Calculated properties

DFT (PBEsol) gives the (001) surface of Sc6Ru5Ge (Immm) (20.2 Å film) an electron work function of 4.07 eV.
DFT (PBEsol) predicts that neutral Pt on the Ni site (site 1 of 2) in CoPtNi₆ (P6̄m2) (24 atoms per supercell) has an electronic DOS in a window of about ±0.4 eV centered on the Fermi energy of 1.465 states/eV per atom, a spin polarization P close to the Fermi level of -63.66 %, a cell spin magnetic moment of 17.87 Bohr magnetons and a largest atomic spin magnetic moment of 1.893 Bohr magnetons.
HSE06 hybrid DFT gives Mo substituting for Ta in Ta6GaSb (Pm-3) (1 in 24) an electronic DOS in a window of about ±0.4 eV centered on the Fermi energy of 0.755 states/eV per atom.
HSE06 hybrid DFT predicts that neutral Ca on the Sn site in CaSnN₂ (R3̄m) (28 atoms per supercell) has a calculated maximum bandgap in the neighbourhood of the Fermi energy of 2.495 eV, a calculated energy gap between occupied and unoccupied states of 0.000 eV, a cell spin magnetic moment of 2 Bohr magnetons and a largest atomic spin magnetic moment of 0.199 Bohr magnetons. As measured, undoped CaSnN2 (R-3m) has a band gap of 2.3 eV (UV-vis diffuse reflectance).
DFT (PBEsol) predicts that a neutral vacancy on the Ga sublattice (next to 1 Ga, 2 S and 1 Te) in a sheet of Ga₄TeSeS₂ (32 atoms per supercell) has a separation of the outermost nuclei along the surface normal of 5.220 Å, a mean outward NN displacement Δr around the defect of -0.313 Å and a largest displacement of a host atom of 1.556 Å.
mBEEF predicts that a (112̄0)-oriented Pt₃CuAl₆ surface (P3m1) (8.4 Å thick film) has an electron work function of 4.90 eV.
PET-OMat-S+D3(BJ) (machine-learned potential) gives a Bi substitutional on S in KLiS (P6₃/mmc) (site fraction 1/8) a substitution energy E_sub of 4.17 eV.
r2SCAN+rVV10 gives VPd₃ (Pm3̄m) an electronic DOS in a window of about ±0.2 eV centered on the Fermi energy of 0.924 states/eV per atom, a Fermi-surface average of vF of 2.609 10⁵ m/s, a spin polarization P close to the Fermi level of 72.10 % and a largest atomic spin magnetic moment of 1.619 Bohr magnetons.
HSE06 hybrid DFT gives a (100)-oriented Mg₂AgGaSe₄ surface (I4̄2m) (11.9 Å thick film) a calculated minimum direct band gap of 2.020 eV.
r2SCAN+SOC gives In substituting for Pd in BaPdGa6 (P4/mmm) (1 in 4) a substitution energy E_sub of 1.48 eV.
HSE06 hybrid DFT predicts that a (110)-oriented Ba₆Mg₂In surface (Fmmm) (11.2 Å thick film) has an electron work function of 2.44 eV.
vdW-DF2 gives a (001) slab of Ca₃Mg₂In₂ (ca. 10 Å thick, in the ordered crystal's own setting, outermost Ca sites occupied by Li) a calculated band gap of 0.00 eV.
r2SCAN meta-GGA predicts that a neutral interstitial H atom in Hf₆PtAl₂ (P6̄2m) (27-atom supercell, referenced to the pure elements) has a defect formation enthalpy ΔHf of -0.75 eV.
BEEF-vdW predicts that a (010) slab of IrCo (~8 Å thick ({0001} of the parent hexagonal lattice), outermost Co replaced by Pt) has an electronic DOS in a window of about ±0.2 eV centered on the Fermi energy of 1.254 states/eV per atom, a spin polarization P close to the Fermi level of -0.50 % and a largest atomic spin magnetic moment of 1.433 Bohr magnetons.
r2SCAN meta-GGA gives neutral Al on the Co site in CoCuAl₂ (Fm3̄m) (32 atoms per supercell) a mean outward NN displacement Δr around the defect of 0.113 Å and a largest displacement of a host atom of 0.113 Å.
HSE06 hybrid DFT gives Ge substituting for As in In3AlAsSb3 (Amm2) (1 in 4) a calculated maximum bandgap in the neighbourhood of the Fermi energy of 0.407 eV and a calculated energy gap between occupied and unoccupied states of 0.000 eV.
DFT-LDA gives a (100)-oriented CuIn₂PSe₂ surface (I4̄m2) (10.3 Å thick film) an E_vac − E_VBM of 4.78 eV.
HSE06 hybrid DFT gives Ti substituting for Nb (next to 4 Nb and 8 Pt) in Nb4RhPt3 (P4/mmm) (1 in 16) an electronic DOS in a window of about ±0.4 eV centered on the Fermi energy of 0.520 states/eV per atom.
SevenNet-0 (machine-learned potential) predicts that a (100)-oriented Ni₅Ga₂Si surface (I4/mmm) (3.6 Å thick film) has a surface energy of 1.45 J m-2.
HISS gives a (100)-oriented YSc₂N₃ surface (P2₁/m) (11.3 Å thick film) an EA of 2.50 eV.
DFT (PBEsol) gives a neutral vacancy on the Sb sublattice in Ti₅In₂Sb (I4/mmm) (32 atoms per supercell) an electronic DOS in a window of about ±0.4 eV centered on the Fermi energy of 1.059 states/eV per atom.
DFT-LDA predicts that a neutral In-on-Se antisite (next to 3 In) in InGaSSe (R3m) (32-atom cell, from the pure elements) (remark: doubtful: it includes the strain energy of another functional's geometry) has a defect formation enthalpy ΔHf of 2.42 eV.
WC gives MgZrRhZn (F-43m) (remark: doubtful: it includes the strain energy of another functional's geometry) an E_form of -0.47 eV/atom.
r2SCAN+rVV10 gives a (001)-oriented Ni₈Sb surface (I4/mmm) (3.6 Å thick film) a net magnetization of 0.54 Bohr magnetons per atom.
DFT (PBEsol) predicts that a neutral In self-interstitial in In₂Al₄P₅Sb (P3m1) (36 atoms per supercell) (remark: doubtful) has a cell spin magnetic moment of 0.333 Bohr magnetons and a largest atomic spin magnetic moment of 0.009 Bohr magnetons.
HSE06 hybrid DFT gives a (110)-oriented Pd₃AuZn₄ surface (P4/mmm) (10.2 Å thick film) (remark: doubtful: it includes the strain energy of another functional's geometry) a surface energy of 1.20 J m-2.
r2SCAN+D4 predicts that the (010) surface of In2GaAl2As5 (Imm2) (6.2 Å film) has a surface energy of 0.85 J m-2.
MACE-MPA-0+D3(BJ) (machine-learned potential) gives the (100) surface of Al6P5Sb (C2) (11.8 Å film) a surface energy of 1.10 J m-2.
HISS gives a W substitutional on Mo (3-fold site) in HfMoCN (P31m) (site fraction 1/9) an electronic DOS in a window of about ±0.4 eV centered on the Fermi energy of 0.291 states/eV per atom.
HSE12s predicts that a two-dimensional structure of ordered MoS₁.₅Te₀.₅ (C2/m) (1 layer thick) has an electron band mass of 0.53 m_e.
r2SCAN meta-GGA predicts that a Mo substitutional on Ti in ilmenite-type NiTiO₃ (Mo doping level: 25%) (remark: not the ground state; doubtful) has a lattice parameter a of 5.034 Å, a c lattice constant of 13.82 Å, an average of the 6 shortest interatomic distances from the doping site of 2.020 Å and a ΔV_atom/V_atom of 1.090 %.
DFT (PBEsol) gives the (010) surface of Li2UTe3 (C2/m) (19.1 Å film) a surface energy of 0.85 J m-2.